Calculated properties

Within OFR2, rutile MgF$_{2}$ is found to have a G (polycrystalline average) of 52.0 GPa, an isotropic modulus of elasticity E of 134 GPa, an effective isotropic Poisson ratio of 0.287, an elastic tensor component C$_{11}$ of 138 GPa, an elastic tensor component C$_{12}$ of 97.5 GPa and an elastic tensor component C$_{13}$ of 67.6 GPa. Experiment gives it a shear modulus of 53.9 GPa, a Young's modulus of 142 GPa (polycrystal, 293 K, hot pressed), a Poisson's ratio of 0.26 (rutile, single crystal), a C11 of 138 GPa (single crystal), a C12 of 88 GPa (single crystal) and a C13 of 62 GPa (single crystal).
Al$_{2}$Ca$_{3}$Si$_{3}$O$_{12}$ (Ia-3d, cubic) was studied in B3LYP, where its G (polycrystalline average) equals 104 GPa, its isotropic modulus of elasticity E equals 257 GPa, its effective isotropic Poisson ratio equals 0.235, its elastic tensor component C$_{11}$ equals 306 GPa, its elastic tensor component C$_{12}$ equals 89.7 GPa and its elastic tensor component C$_{13}$ equals 89.7 GPa. In experiments on it, the shear modulus is 104 GPa (garnet, 298 K), the Poisson's ratio is 0.24 (grossular), the C11 is 321.7 GPa (grossular, garnet, single crystal, 298 K, 99 mol% grossular) and the C12 is 92.2 GPa (grossular garnet, single crystal, 300 K).
Within HSE06, Al$_{2}$Mn$_{3}$Si$_{3}$O$_{12}$ (Ia-3d, cubic) is found to have a G (polycrystalline average) of 93.1 GPa, an isotropic modulus of elasticity E of 237 GPa, an effective isotropic Poisson ratio of 0.275, an elastic tensor component C$_{11}$ of 303 GPa, an elastic tensor component C$_{12}$ of 112 GPa and an elastic tensor component C$_{13}$ of 112 GPa. When it is measured, the shear modulus is 96.3 GPa (spessartite, garnet, single crystal, 298 K, 95 mol% spessartite), the Poisson's ratio is 0.274 (garnet, single crystal, 298 K, Hill average of single-crystal constants, resonance), the C11 is 309.5 GPa (spessartite, garnet, single crystal, 298 K, 95 mol% spessartite) and the C12 is 113.5 GPa (spessartite, garnet, single crystal, 298 K, 95 mol% spessartite).
chalcopyrite CuInSe2 (I-42d) was studied in vdW-DF-cx, where its G (polycrystalline average) equals 20.5 GPa, its isotropic modulus of elasticity E equals 55.3 GPa, its effective isotropic Poisson ratio equals 0.348, its elastic tensor component C$_{11}$ equals 76.0 GPa, its elastic tensor component C$_{12}$ equals 52.4 GPa and its elastic tensor component C$_{13}$ equals 52.5 GPa. Experiment gives it a shear modulus of 21.81 GPa (polycrystal, 295 K, from pulse-echo speeds of sound), a Young's modulus of 58.94 GPa (polycrystal, 295 K, from pulse-echo speeds of sound) and a Poisson's ratio of 0.35 (polycrystal, 295 K, from pulse-echo speeds of sound).
Ta4AlC3 (P63/mmc) was studied in r2SCAN+D4, where its G (polycrystalline average) equals 161 GPa, its isotropic modulus of elasticity E equals 398 GPa, its effective isotropic Poisson ratio equals 0.236, its elastic tensor component C$_{11}$ equals 466 GPa, its elastic tensor component C$_{12}$ equals 161 GPa and its elastic tensor component C$_{13}$ equals 154 GPa. In experiments on it, the shear modulus is 132 GPa, the Young's modulus is 324 GPa and the Poisson's ratio is 0.23 (β).
Within HSE06, rhombohedral BiFeO3 (R3c) is found to have a G (polycrystalline average) of 35.8 GPa, an isotropic modulus of elasticity E of 95.5 GPa, an effective isotropic Poisson ratio of 0.335, an elastic tensor component C$_{11}$ of 217 GPa, an elastic tensor component C$_{12}$ of 106 GPa and an elastic tensor component C$_{13}$ of 31.9 GPa. Experiment gives BiFeO3 (R3c) a C11 of 215 GPa (by acoustic pump-probe spectroscopy, on a single crystal).
Within LAK, Mg$_{7}$Si$_{4}$O$_{16}$H$_{2}$ (C2, monoclinic) is found to have a G (polycrystalline average) of 99.1 GPa, an isotropic modulus of elasticity E of 243 GPa and an effective isotropic Poisson ratio of 0.228.
Within rVV10, RhAs3 (Im-3) is found to have a G (polycrystalline average) of 67.6 GPa, an isotropic modulus of elasticity E of 167 GPa, an effective isotropic Poisson ratio of 0.238, an elastic tensor component C$_{11}$ of 204 GPa, an elastic tensor component C$_{12}$ of 58.0 GPa and an elastic tensor component C$_{13}$ of 58.0 GPa.
Within rVV10, rock-salt CaSe (Fm-3m, cubic) is found to have a G (polycrystalline average) of 33.7 GPa, an isotropic modulus of elasticity E of 82.6 GPa, an effective isotropic Poisson ratio of 0.226, an elastic tensor component C$_{11}$ of 112 GPa, an elastic tensor component C$_{12}$ of 19.4 GPa and an elastic tensor component C$_{13}$ of 19.4 GPa.
Within MS2, gray As (R-3m) is found to have a G (polycrystalline average) of 39.5 GPa, an isotropic modulus of elasticity E of 93.9 GPa, an effective isotropic Poisson ratio of 0.189, an elastic tensor component C$_{11}$ of 147 GPa, an elastic tensor component C$_{12}$ of 45.7 GPa and an elastic tensor component C$_{13}$ of 28.2 GPa. When it is measured, the Young's modulus is 75.8 GPa, the C11 is 123.6 GPa (α-As), the C12 is 30.3 GPa (trigonal, single crystal, 298 K) and the C13 is 64.3 GPa (single crystal, ultrasonic pulse echo).
Within SCAN, rock-salt TiC (Fm-3m) is found to have a G (polycrystalline average) of 195 GPa, an isotropic modulus of elasticity E of 472 GPa, an effective isotropic Poisson ratio of 0.206, an elastic tensor component C$_{11}$ of 541 GPa, an elastic tensor component C$_{12}$ of 131 GPa and an elastic tensor component C$_{13}$ of 131 GPa. When it is measured, the shear modulus is 186 GPa (face centered cubic), the Young's modulus is 450 GPa, the Poisson's ratio is 0.199 (cubic, polycrystal, 293 K), the C11 is 513 GPa (single crystal, 298 K) and the C12 is 113 GPa (cubic, single crystal, 298 K).
Li$_{2}$B$_{4}$O$_{7}$ (I4$_{1}$cd, tetragonal) was studied in PBE+D3, where its G (polycrystalline average) equals 43.6 GPa, its isotropic modulus of elasticity E equals 95.0 GPa, its effective isotropic Poisson ratio equals 0.0884, its elastic tensor component C$_{11}$ equals 126 GPa, its elastic tensor component C$_{12}$ equals -4.3 GPa and its elastic tensor component C$_{13}$ equals 22.3 GPa. In the lab, it shows a C11 of 128.4 GPa (single crystal, 298 K), a C12 of 1.1 GPa and a C13 of 33.5 GPa (tetragonal (4mm), single crystal).
Within r2SCAN0, orthorhombic GaLaO$_{3}$ (Pnma, orthorhombic) is found to have a G (polycrystalline average) of 96.4 GPa, an isotropic modulus of elasticity E of 248 GPa, an effective isotropic Poisson ratio of 0.287, an elastic tensor component C$_{11}$ of 318 GPa, an elastic tensor component C$_{12}$ of 112 GPa and an elastic tensor component C$_{13}$ of 122 GPa.
Within vdW-DF3-opt2, Si$_{2}$ON$_{2}$ (Cmc2$_{1}$, orthorhombic) is found to have a G (polycrystalline average) of 92.3 GPa, an isotropic modulus of elasticity E of 218 GPa, an effective isotropic Poisson ratio of 0.182, an elastic tensor component C$_{11}$ of 278 GPa, an elastic tensor component C$_{12}$ of 59.2 GPa and an elastic tensor component C$_{13}$ of 40.2 GPa. In the lab, it shows a shear modulus of 90.6 GPa (polycrystal, 100% dense, ultrasonic pulse-echo overlap and resonance), a Young's modulus of 222 GPa (ceramic, hot pressed with 5 wt% MgO, 99% dense) and a Poisson's ratio of 0.2 (ceramic, hot-pressed).
Within B3LYP, β-Ga$_{2}$O$_{3}$ (C2/m, monoclinic) is found to have a G (polycrystalline average) of 76.3 GPa, an isotropic modulus of elasticity E of 199 GPa, an effective isotropic Poisson ratio of 0.307, an elastic tensor component C$_{11}$ of 240 GPa, an elastic tensor component C$_{12}$ of 123 GPa and an elastic tensor component C$_{13}$ of 122 GPa. Measurements on it find a shear modulus of 88 GPa (β, Voigt average from measured single-crystal stiffnesses), a Young's modulus of 209.3 GPa (single crystal, resonant ultrasound spectroscopy) and a Poisson's ratio of 0.295 (β, single crystal).
Cs2HgCl4 (Pnma) was studied in r2SCAN, where its G (polycrystalline average) equals 3.37 GPa, its isotropic modulus of elasticity E equals 9.11 GPa, its effective isotropic Poisson ratio equals 0.352, its elastic tensor component C$_{11}$ equals 32.0 GPa, its elastic tensor component C$_{12}$ equals 7.5 GPa and its elastic tensor component C$_{13}$ equals 6.5 GPa.
Within r2SCANh, CsCl-type NH$_{4}$Cl (P-43m, cubic) is found to have a G (polycrystalline average) of 14.2 GPa, an isotropic modulus of elasticity E of 36.2 GPa, an effective isotropic Poisson ratio of 0.270, an elastic tensor component C$_{11}$ of 47.5 GPa, an elastic tensor component C$_{12}$ of 15.6 GPa and an elastic tensor component C$_{13}$ of 15.6 GPa.
AlB2-type TiB$_{2}$ was studied in HSE06+D3, where its G (polycrystalline average) equals 307 GPa, its isotropic modulus of elasticity E equals 682 GPa, its effective isotropic Poisson ratio equals 0.112, its elastic tensor component C$_{11}$ equals 758 GPa, its elastic tensor component C$_{12}$ equals 69.5 GPa and its elastic tensor component C$_{13}$ equals 117 GPa. In the lab, it shows a shear modulus of 263 GPa (isotropic average), a Young's modulus of 551 GPa (hexagonal, ceramic, hot pressed), a Poisson's ratio of 0.11 (polycrystal), a C11 of 654.4 GPa (single crystal, 300 K), a C12 of 48 GPa (single crystal, dynamic resonance) and a C13 of 93 GPa (single crystal, dynamic resonance).
Within r2SCAN+rVV10, NaClO$_{3}$ (P2$_{1}$3, cubic) is found to have a G (polycrystalline average) of 16.8 GPa, an isotropic modulus of elasticity E of 43.5 GPa, an effective isotropic Poisson ratio of 0.291, an elastic tensor component C$_{11}$ of 66.1 GPa, an elastic tensor component C$_{12}$ of 18.9 GPa and an elastic tensor component C$_{13}$ of 18.9 GPa. Experimentally, it has a shear modulus of 13.8 GPa (cubic, 298 K, Hill average of single-crystal constants, ultrasonic pulse), a Poisson's ratio of 0.271 (cubic, 298 K, Hill average of single-crystal constants, ultrasonic pulse), a C11 of 50.9 GPa (cubic, single crystal) and a C12 of 13.9 GPa (single crystal, 299 K).
rock-salt EuSe (Fm-3m) was studied in r2SCAN+D3, where its G (polycrystalline average) equals 35.6 GPa, its isotropic modulus of elasticity E equals 86.0 GPa, its effective isotropic Poisson ratio equals 0.207, its elastic tensor component C$_{11}$ equals 131 GPa, its elastic tensor component C$_{12}$ equals 8.0 GPa and its elastic tensor component C$_{13}$ equals 8.0 GPa. In experiments on EuSe (Fm-3m), the C11 is 116 GPa (cubic, 77 K) and the C12 is 12 GPa (cubic, 77 K).
CrLiGe$_{2}$O$_{6}$ pyroxene was studied in BLYP, where its G (polycrystalline average) equals 54.5 GPa, its isotropic modulus of elasticity E equals 136 GPa, its effective isotropic Poisson ratio equals 0.243, its elastic tensor component C$_{11}$ equals 176 GPa, its elastic tensor component C$_{12}$ equals 70.5 GPa and its elastic tensor component C$_{13}$ equals 54.7 GPa.
Within r2SCAN+U, PbFeO$_{4}$B (Pnma, orthorhombic) is found to have a G (polycrystalline average) of 37.1 GPa, an isotropic modulus of elasticity E of 95.0 GPa, an effective isotropic Poisson ratio of 0.280, an elastic tensor component C$_{11}$ of 64.4 GPa, an elastic tensor component C$_{12}$ of 41.9 GPa and an elastic tensor component C$_{13}$ of 68.8 GPa.
Within B3LYP, the rhenium carbide Re$_{2}$C (P6$_{3}$/mmc, hexagonal) is found to have a G (polycrystalline average) of 270 GPa, an isotropic modulus of elasticity E of 662 GPa, an effective isotropic Poisson ratio of 0.227, an elastic tensor component C$_{11}$ of 728 GPa, an elastic tensor component C$_{12}$ of 220 GPa and an elastic tensor component C$_{13}$ of 199 GPa.
Within AM05, geikielite (TiMgO$_{3}$) (R-3, rhombohedral) is found to have a G (polycrystalline average) of 87.8 GPa, an isotropic modulus of elasticity E of 224 GPa, an effective isotropic Poisson ratio of 0.277, an elastic tensor component C$_{11}$ of 324 GPa, an elastic tensor component C$_{12}$ of 138 GPa and an elastic tensor component C$_{13}$ of 85.8 GPa.